DFT results

formula  symmetry  system  method  remark  result  lab value
MoSi2-type Hf$_{2}$Cu  I4/mmm, No. 139  -  GGA-PBE  doubtful: differences from other cells or methods may come from unequal k-meshes, smearings or other settings; without LO-TO splitting  highest-frequency Γ mode without LO–TO splitting 156 cm⁻¹  -
FeAs2  Pnnm  -  PET-OMat-S (machine-learned potential)  -  mean atomic volume 15.3 A^3/atom  volume = 15.24 Å³/atom (diffraction)
PbGeSi$_{4}$N$_{8}$  Pm, No. 6  -  GGA-PBE  without LO-TO splitting  highest-frequency Γ mode without LO–TO splitting 971 cm⁻¹  -
WMoS$_{4}$  Pmma, No. 51  at 1 GPa  optB88-vdW  -  calculated band gap 0.69 eV  WMoS4 (alloy, P63/mmc) at ambient pressure: band gap = 1.4 eV (photoluminescence at ambient conditions)
Pb2HfTiO6  R3m  -  GGA-PBEsol  -  hole conductivity effective mass (directional harmonic mean) 0.589 m_0  -
WMoP2I2  P-6m2  -  rev-vdW-DF2  -  mean atomic volume 21.6 A^3/atom  -
TiRuO$_{4}$  Pmn2$_{1}$, No. 31  -  GGA-PBE  doubtful  density of states within about 0.4 eV of the Fermi energy 0.428 states/eV per atom; spin polarization near the Fermi level -12.43 %  -
AgInOS  P3m1  at 4 GPa  GGA-PBE  -  density of states within about 0.2 eV of the Fermi energy 0.417 states/eV per atom; average band velocity magnitude at E$_{F}$ 2.699 10⁵ m/s  -